[RPBE] delta′-niobium nitride: volume = 11.1 Å³ per atom; vs measured: volume 10.55 Å³/atom (diffraction)